monoclinic Ni$_{5}$Cu$_{6}$ (space group #12)
functional: DFT (r2SCAN)
E$_{f}$: 0.1 eV/atom

tetragonal MgGa$_{2}$PbAs$_{4}$ (space group #121)
functional: r²SCAN+rVV10
E$_{f}$: -0.3 eV/atom

cubic Fe$_{3}$Si (space group #221)
functional: DFT (r2SCAN)
E$_{f}$: -0.2 eV/atom
expt.: Fe3Si (Fm-3m): formation enthalpy = -93.8 kJ/mol (298 K)

ilmenite-type TlSbO$_{3}$
functional: r²SCAN+rVV10
E$_{f}$: -1.4 eV/atom

ZnIn2Se2S2 (space group P-42m)
functional: r²SCAN+rVV10
E$_{f}$: -0.8 eV/atom

niningerite (MgS)
functional: DFT (r2SCAN)
E$_{f}$: -1.7 eV/atom
expt.: formation enthalpy = -345 kJ/mol, or -1.79 eV/atom (298 K, thermochemical tables)

monoclinic Na$_{2}$In$_{2}$GeS$_{6}$ (space group #9)
functional: HSE06+D3
E$_{f}$: -0.9 eV/atom

monoclinic SrP$_{3}$ (space group #12)
functional: r²SCAN+rVV10
E$_{f}$: -0.8 eV/atom

hafnium silver nitride Hf2AgN (space group P63/mmc, hexagonal)
functional: hybrid DFT (HSE06)
E$_{f}$: -0.9 eV/atom

C40 CrSi2 (space group P6222)
functional: hybrid DFT (HSE06)
E$_{f}$: -0.1 eV/atom
expt.: formation enthalpy = -80 kJ/mol, or -0.276 eV/atom (298 K)

tetragonal ScZr$_{2}$Bi (space group #82)
functional: DFT (r2SCAN)
E$_{f}$: -0.4 eV/atom

Ba2BiInO6 (space group Fm-3m)
functional: r²SCAN+rVV10
E$_{f}$: -2.2 eV/atom

orthorhombic Sc$_{6}$ZnTe$_{2}$ (space group #62)
functional: DFT (r2SCAN)
E$_{f}$: -0.7 eV/atom

titanite-type CaAlTaO$_{5}$
functional: DFT (r2SCAN)
E$_{f}$: -3.3 eV/atom

rhombohedral ZnSiF$_{6}$ (space group #148)
functional: DFT (r2SCAN)
E$_{f}$: -3.1 eV/atom

monoclinic In$_{5}$Te$_{6}$ (space group #12)
functional: r²SCAN+rVV10
E$_{f}$: -0.4 eV/atom

Na4Sr2SiAs4 (space group Cc)
functional: hybrid DFT (HSE06)
E$_{f}$: -0.8 eV/atom

tetragonal LuFe$_{4}$Al$_{8}$ (space group #139)
functional: DFT (r2SCAN)
E$_{f}$: -0.4 eV/atom

orthorhombic Te$_{2}$SeO$_{7}$ (space group #31)
functional: r²SCAN+rVV10
E$_{f}$: -0.9 eV/atom

rhombohedral Sr$_{2}$Hf$_{7}$O$_{16}$ (space group #148)
functional: r²SCAN0
E$_{f}$: -3.8 eV/atom

double perovskite Ba$_{2}$LuSbO$_{6}$
functional: r²SCANh
E$_{f}$: -3.0 eV/atom

orthorhombic FeB$_{2}$ (space group #62)
functional: DFT (PBEsol)
E$_{f}$: -0.4 eV/atom

Cd3BeTe4 (space group P-43m)
functional: HSEsol
E$_{f}$: -0.5 eV/atom

tetragonal Sr$_{10}$Sb$_{4}$O$_{3}$ (space group #139)
functional: r²SCAN+rVV10
E$_{f}$: -1.8 eV/atom

rhombohedral Mg$_{4}$VO$_{5}$ (space group #166)
functional: r²SCANh
E$_{f}$: -2.9 eV/atom

rhombohedral CsPt$_{4}$O$_{8}$ (space group #166)
functional: hybrid DFT (HSE06)
E$_{f}$: -0.6 eV/atom

tetragonal LiSc$_{2}$Pt$_{2}$ (space group #127)
functional: DFT (r2SCAN)
E$_{f}$: -1.0 eV/atom

tetragonal Mg$_{2}$CdTe$_{3}$ (space group #119)
functional: r²SCAN+rVV10
E$_{f}$: -0.9 eV/atom

PbInO2 (space group R-3m)
functional: DFT (r2SCAN)
E$_{f}$: -1.4 eV/atom

orthorhombic Ho$_{3}$GeSe$_{2}$ (space group #71)
functional: DFT (r2SCAN)
E$_{f}$: -1.8 eV/atom

orthorhombic Cs$_{2}$CaSe$_{2}$ (space group #72)
functional: r²SCAN+rVV10
E$_{f}$: -1.7 eV/atom

cubic CaSmGa$_{4}$ (space group #216)
functional: DFT (r2SCAN)
E$_{f}$: -0.5 eV/atom